{"formula": "Mg3ZrIr4", "sg": "P4/mmm", "case": "on the lattice of Mg3TaIr4", "xc": "PBEsol", "density of states within about 0.2 eV of the Fermi level [states/eV per atom]": 0.346}
{"formula": "Ti2Sn", "sg": "P63/mmc", "xc": "r2SCAN", "energy of formation [eV/atom]": -0.4}
{"formula": "Ta3AlC2 MAX phase", "case": "uniaxially strained by +1.5% along [1-100]", "xc": "N12", "density of states within about 0.4 eV of the Fermi level [states/eV per atom]": 0.218}
{"formula": "MnMo2Al3", "sg": "Cmmm", "xc": "PBEsol", "remark": "not the ground state", "volume [Å³/atom]": 14}
{"formula": "CsAgAsCl6", "sg": "C2", "xc": "r²SCAN+SOC", "energy of formation [eV/atom]": -1.0}
{"formula": "AgHg2InS4", "sg": "I-42m", "xc": "PBEsol", "lowest optical phonon at the zone centre (negative if imaginary) [cm⁻¹]": 29.84}
{"formula": "Pb7S5SeTe", "sg": "R3m", "xc": "HSE06", "volume [Å³/atom]": 28}
{"formula": "HfNbAl4", "sg": "F-43m", "xc": "SCAN", "density of states within about 0.2 eV of the Fermi level [states/eV per atom]": 0.382}
{"formula": "Sb4S5", "sg": "P21", "xc": "r²SCAN+D3(BJ)", "lowest optical phonon at the zone centre (negative if imaginary) [cm⁻¹]": 24.41}
{"formula": "ordered TaPTe0.5Se0.5", "sg": "C2", "xc": "vdW-DF-C09", "density of states within about 0.4 eV of the Fermi level [states/eV per atom]": 0.426}
{"formula": "InGa3N3Sb", "sg": "P3m1", "xc": "r2SCAN", "density [g/cm³]": 5.997, "mean distance to the nearest neighbour [Å]": 2.067, "lattice constant a [Å]": 3.267, "lattice constant c [Å]": 14.61, "mean distance from the N site to its 4 nearest neighbours [Å]": 2.022}
{"formula": "Ru4AlGe3", "sg": "Im-3m", "xc": "WC", "density of states within about 0.4 eV of the Fermi level [states/eV per atom]": 0.357}
{"formula": "Fe4Pd3Pt", "sg": "C222", "xc": "r2SCAN", "density of states within about 0.4 eV of the Fermi level [states/eV per atom]": 0.767, "spin polarisation near the Fermi level [%]": -68.29, "largest spin moment on one atom [μB]": 3.284, "energy of mixing from FePt and FePd in the I41/amd structure [meV/atom]": -11.15}
{"formula": "Ca4Au", "sg": "Pm-3m", "case": "with the lattice vectors of Ca4Ni", "xc": "r2SCAN", "mean distance to the nearest neighbour [Å]": 3.021, "mean distance from the Au site to its 6 nearest neighbours [Å]": 2.789}
{"formula": "CsLi2AsBr6", "sg": "R-3", "xc": "r2SCAN", "volume [Å³/atom]": 34}
{"formula": "BeZn3Se4", "sg": "P-43m", "xc": "PET-OMAD-S (machine-learned potential)", "mean lattice thermal conductivity at 300 K [W/(m K)]": 15.88, "mean lattice thermal conductivity at 300 K with a single isotope of each element [W/(m K)]": 17.09}
{"formula": "CsAu2F3", "sg": "Immm", "case": "with the lattice vectors of CsAg2F3", "xc": "r²SCAN+SOC", "calculated band gap [eV]": 0.0}
{"formula": "ordered HfTe0.75Se0.25", "sg": "C2", "xc": "PET-OMat-S (machine-learned potential)", "remark": "without LO-TO splitting", "top optical phonon [cm-1]": 205}
{"formula": "calcium carbide (CaC2)", "sg": "P42/mnm", "observed": "CaC2 (P-1): volume 16.32 Å³/atom (diffraction)", "xc": "LDA", "volume [Å³/atom]": 16}
{"formula": "ordered Mg0.5Cd0.25Zn0.25Se0.25S0.75", "sg": "Pm", "xc": "r2SCAN", "mean distance from Se to its 4 nearest neighbours [Å]": 2.533, "mean distance from S to its 4 nearest neighbours [Å]": 2.460}
{"formula": "InSb", "sg": "Cmcm", "case": "+3.6% biaxial strain in the (010) plane, other dimensions held", "xc": "HSE06", "density of states within about 0.4 eV of the Fermi level [states/eV per atom]": 0.355, "energy relative to the unstrained cell [meV/atom]": 17.36, "mean in-plane stress, positive in tension [GPa]": 2.532}
{"formula": "GaSiP", "sg": "R3m", "xc": "HSE06", "calculated smallest direct gap [eV]": 2.087}
{"formula": "LuGe2TaO8", "sg": "I-4", "xc": "r2SCAN", "remark": "doubtful: two programs disagree under PBEsol", "lattice thermal conductivity along the c axis at 300 K [W/(m K)]": 6.252}
{"formula": "HfRuPdGa", "sg": "I-4m2", "xc": "HSE06", "energy of formation [eV/atom]": -0.8}